DFT results

At the optB86b-vdW level, A15 Ti3Ir shows a cell parameter a of 4.978 Å. In the lab, Ti3Ir (Pm-3n) shows a = 5.007 Å (Cr3Si type (A15)).
According to rVV10, half-Heusler ZrCoSb (F-43m) has a cell parameter a of 6.147 Å. Measurements on ZrCoSb (F-43m) find a = 6.074 Å (300 K, powder XRD).
At the PBE level, α-Ag3VO4 shows a cell parameter a of 10.490 Å, a b lattice parameter of 5.135 Å, a lattice parameter c of 10.192 Å and a β angle of 116.42 degrees. In experiments on it, a = 10.188, b = 4.975, c = 10.201 Å (single crystal, 153 K, single-crystal X-ray diffraction, on the paper's own axes).
According to r²SCAN0, TlInP2Se6 (P-1) has a cell parameter a of 6.497 Å, a b lattice parameter of 7.847 Å, a lattice parameter c of 12.246 Å, a unit-cell parameter α of 101.84 degrees, a β angle of 93.52 degrees and an interaxial angle gamma of 111.38 degrees.
At the AM05 level, KI (Fm-3m) shows a cell parameter a of 7.148 Å. In experiments on KI (Fm-3m), a = 7.06 Å.
According to LDA, melilite-type Sr2CdGe2OS6 has a cell parameter a of 9.476 Å and a lattice parameter c of 6.061 Å. Experiment gives it a = 9.608 Å (tetragonal).
According to PBE0, Rb3Sb2Br9 (P-3m1) has a cell parameter a of 7.987 Å and a lattice parameter c of 9.749 Å. In the lab, it shows a = 7.939, c = 9.718 Å (diffraction).
According to BEEF-vdW, D023 HfAl3 has a cell parameter a of 3.996 Å and a lattice parameter c of 17.163 Å. In experiments on it, a = 3.988, c = 17.157 Å (diffraction).